DFT results

monoclinic NaAgH2F4 in C2/m, (010) face, 8.8 Å film; SCAN; ionization potential (IP): 5.96 eV
trigonal MgZnO2 in P3m1; PBE0@PBE; calculated max. energy gap near E_F: 4.220 eV; calculated gap between the highest occupied and lowest unoccupied levels: 4.220 eV [lab value: Mg0.5Zn0.5O (alloy): band gap 4.5 eV (film)]
orthorhombic InGaN2 in Pmn2_1, (100) face, 8.4 Å film; HSE06@PBE; calculated E_gap: 1.85 eV [lab value: In0.5Ga0.5N (alloy, wurtzite, P63mc): band gap 1.75 eV (film, 295 K, optical absorption)]
HfZr3S8 in P1; GGA-PBEsol; mean bond length at the Hf site for 7-fold coordination: 2.586 Å
tetragonal LiMnAs in P4/nmm, neutral Mn_As, 24-atom cell, from the pure elements; PET-OMat-S (machine-learned potential); formation energy: 3.18 eV
chalcopyrite CdSnAs2 in I-42d; r²SCAN+D3(BJ); calculated E_gap: 0.00 eV [lab value: band gap 0.26 eV (chalcopyrite, 0 K)]
WMoS4 in R3m; HSE06@PBE; calculated max. energy gap near E_F: 1.326 eV; calculated gap between the highest occupied and lowest unoccupied levels: 1.326 eV [lab value: Mo0.5W0.5S2 (R3m): band gap 2.2 eV (nanostructure, 1 layer, 295 K, scanning tunnelling spectroscopy)]
monoclinic InGaSc2O6 in Cm; GGA-PBE; mass density: 4.679 g cm⁻³; mean nearest-neighbour (NN) spacing: 1.966 Å; cell parameter a: 13.28 Å; b lattice parameter: 3.294 Å; c-axis length: 6.165 Å; interaxial angle β in the conventional cell: 102.9 degrees
orthorhombic Si6CGe5 in Pmm2, neutral C_Si (site 4 of 4), 48-atom cell, from the pure elements; DFT-LDA (remark: doubtful: it includes the strain energy of another functional's geometry); formation energy: 2.51 eV
orthorhombic W3GeSi5 in Fmm2, In_Si (next to 3 Ge, 2 Si and 5 W), 1 in 15; GGA-PBE; density of states N(E) averaged over approximately E_F ± 0.4 eV: 0.188 states/eV per atom
rutile tin(IV) oxide; GGA-PBE; calculated E_gap: 0.68 eV [lab value: band gap 3.6 eV (n-type)]
trigonal HfZrSe2Te2 in P3m1, neutral V_Se (next to 3 Zr), 24-atom cell, from the pure elements; PET-MAD-S 1.6 (machine-learned potential) (remark: doubtful: it includes the strain energy of another functional's geometry); formation energy: 3.67 eV
monoclinic WMo3S5Se3 in Pm; GFN1-xTB (tight binding) (remark: doubtful: it relaxed to a cell whose proportions differ from the given one's by over 8%); average volume per atom: 18.3 Å^3/atom
orthorhombic silicon(IV) oxide in Pna2_1, (010) face, 7.1 Å film; GGA-PBE; ionization potential (IP): 8.04 eV [lab value: SiO2 (amorphous): ionisation energy 9.4 eV]
orthorhombic Ga2AlNP2 in Imm2; GGA-PBEsol; heat of formation: -0.45 eV per atom
trigonal Ti3CN2 in P-3m1, (10-10) face, 5.2 Å film; GGA-PBE; surface energy γ: 2.97 J/m2
monoclinic CoSb2 in P21/c, (001) surface, 5.8 Å film; r²SCAN (remark: doubtful: it includes the strain energy of another functional's geometry); surface energy γ: 0.84 J/m2
monoclinic ZrTiP2Cl2 in Pm, freestanding sheet, 2 layers; r²SCAN+rVV10 (remark: doubtful); EA: 5.37 eV
In2AlGaSSe3 in P3m1; PET-OMat-S+D3(BJ) (machine-learned potential) (remark: doubtful: the cell and its end members may not have kept one structure); mixing enthalpy with respect to P3m1 In2Ga2SSe3 and P3m1 In2Al2SSe3: -10.15 meV/atom
rhombohedral NaLiTaNbO6 in R3, neutral Li_Na, 40-atom cell, from the pure elements; GGA-PBEsol; formation energy: -0.28 eV
tetragonal TaPO5 in P4/nmm, (100) face, 9.7 Å film; vdW-DF-cx; ionization potential (IP): 7.47 eV
orthorhombic InGaAlP3 in Imm2, neutral V_In, 30-atom cell; GGA-PBE; net spin magnetisation per cell: 1.069 μB; largest single-site spin moment (m_max): 0.098 μB
orthorhombic HgGeSe2 in Pmn2_1; GGA-PBE (remark: doubtful: it relaxed to a cell whose proportions differ from the given one's by over 8%); calculated E_gap: 0.54 eV
orthorhombic PtCuSn2 in Pnnm, (010) face, 10.5 Å film; PET-OMat-S (machine-learned potential); surface energy γ: 0.79 J/m2